Simulation summary

Crystal	Symmetry	Theory	Atomic volume [Å^3/atom]	lab value
CdGaLiZn2	I-4m2	AM05	19.2	-
TiN (titanium mononitride)	F-43m	TPSS	12.2	TiN (Fm-3m): volume = 9.51 Å³/atom (diffraction)